When Nb₂Al₂Pb₃BaO₁₂ [I4mm] is calculated with r2SCAN, the calculated electronic band gap is 1.40 eV.

When Nb₄AsP₃ [Cm] is calculated with MACE-MPA-0 (machine-learned potential), the Voigt–Reuss–Hill shear modulus is 104.5 GPa and the E_Hill is 267.5 GPa.

We ran PBE0@PBE on α-quartz silicon dioxide (ε_biax = +1.6% in the (0001) plane) and found that its calculated electronic band gap is 8.20 eV. Experimentally, unstrained SiO2 (quartz, P3121) has a band gap of 9.3 eV (single crystal, 298 K, indirect).

We ran r2SCAN on MgTiS3 [P1] and found that its unit cell dimension a is 3.533 angstrom, its b is 6.122 angstrom, its lattice parameter c is 9.426 angstrom, its crystal density is 2.794 g cm⁻³ and its mean nearest-neighbour (NN) spacing is 2.371 angstrom.

We ran r2SCAN on Al₇Zn [P4/mmm] (remark: without LO-TO splitting) and found that its ω_max(Γ) is 342 cm^-1.

When Ru₂YGe₂ [I4/mmm] is calculated with PET-OMat-S (machine-learned potential), the atomic volume is 17.9 Å³ per atom. Experimentally, it has a volume of 17.56 Å³/atom (diffraction).

We ran LDA on Ni₃Ru₃ZrSc [P4̄m2] (at p = 7.5 GPa) and found that its electronic DOS in a window of about ±0.2 eV centered on the Fermi energy is 0.944 states/eV per atom.

We ran GW (G0W0 from PBEsol) on MoWS₄ [Pm] and found that its calculated minimum direct band gap is 1.984 eV. In the lab, Mo0.5W0.5S2 (alloy, P63/mmc) shows a smallest direct gap of 1.86 eV (300 K, A exciton transition energy, exciton binding not added).

When Ga₂La [P6/mmm] (ε_biax = -0.75% in the (0001) plane) is calculated with PBEsol, the strain component in the direction normal to (0001) is 0.581 %.

When CuAuCo [P3m1] (at p = 7.5 GPa) is calculated with PW91, the net magnetization is 0.00 μB per atom.

We ran PBE on InScYN₃ [Imm2] and found that its effective mass of electrons is 0.40 mₑ.

When ZnCdNiO₃ [Imm2] is calculated with MACE-MPA-0 (machine-learned potential), the bulk modulus K is 105 GPa.